{"formula": "CdI2-type FeBr2", "sg": "P-3m1", "case": "under uniaxial strain of -1% in the [11-20] direction", "xc": "LDA", "volume [Å³ per atom]": 22, "experimental value": "unstrained FeBr2 (P-3m1): volume 25.63 Å³/atom (293 K, diffraction)"}
{"formula": "MoSSe", "sg": "P63mc", "case": "+1.6% uniaxial strain along [1-100]", "xc": "PET-OMat-S+D3(BJ) (machine-learned potential)", "remark": "without LO-TO splitting", "highest zone-center phonon frequency [cm⁻¹]": 437, "experimental value": "MoSSe (Janus 2H-type monolayer, P3m1): highest zone-centre phonon 441 cm⁻¹ (monolayer, 298 K, Raman)"}